First-principles data

Compound & Space group & System & Method & Result & expt. \\
\hline
Ga$_{2}$InYO$_{6}$ & R3 & - & PBEsol & electron band mass 0.26 mₑ & - \\
willemite-II Si$_{3}$N$_{4}$ & - & +2.4% (111) biaxial strain & PBE0@PBE & calculated smallest valence-to-conduction band gap at the same k-point 5.954 eV & unstrained Si3N4 (c (cubic), Fd-3m): band gap = 4.8 eV \\
GeSc$_{2}$S$_{2}$Te$_{2}$ & R3m & - & rVV10 & formation energy from the elements -1.07 eV/atom & - \\
Zr3STe5 & P3m1 & -1% biaxial strain in the (0001) plane & PBE+D3(BJ) & calculated bandgap energy 0.00 eV & - \\
cubic TaKO$_{3}$ & - & - & PET-OMAD-S+D3(BJ) (machine-learned potential) & mean atomic volume 12.5 Å^3/atom & volume = 12.69 Å³/atom (298 K, diffraction) \\
Mo$_{5}$W$_{2}$N$_{7}$ & P$\bar{6}$m2 & - & r2SCAN & average DOS within approximately ±0.4 eV of the Fermi level 0.547 states/eV per atom & - \\
CsLi2CuS2 & P-6m2 & - & PBEsol & density 3.448 g/cm³; average nearest-neighbor distance 2.850 Å; unit-cell parameter a 4.890 Å; lattice constant c 6.383 Å; average distance from the Cs site to its 3 nearest neighbors 2.823 Å & - \\
Al$_{3}$Cu$_{3}$Co & R3m & +2.4% biaxial strain parallel to (0001), zero out-of-plane strain & PBEsol & average DOS within approximately ±0.2 eV of the Fermi level 0.500 states/eV per atom; spin polarisation near the Fermi level -16.08 %; largest local spin magnetic moment μ$_{spin}$ 0.624 μ_B; E$_{strain}$ 12.62 meV atom⁻¹; average in-plane stress (σ$_{xx}$ + σ$_{yy}$)/2 (tensile > 0) 6.448 GPa & - \\
GaInTe$_{3}$ & P6$_{3}$/mmc & - & PBEsol & formation energy from the elements -0.07 eV/atom & - \\
SnGeO$_{4}$ & Cmmm & - & PBEsol & mean atomic volume 11.2 Å^3/atom & - \\
Al$_{3}$PSb$_{2}$ & I$\bar{4}$m2 & - & WC & mean atomic volume 25.9 Å^3/atom & - \\
PtHfSi & F$\bar{4}$3m & +1% (110) biaxial strain & PBE & density 11.64 g/cm³; average nearest-neighbor distance 2.637 Å; minimum distance from Hf to its nearest neighbors 2.645 Å; longest center-to-vertex distance in the Hf coordination polyhedron 2.655 Å; out-of-plane strain normal to (110) -0.873 % & - \\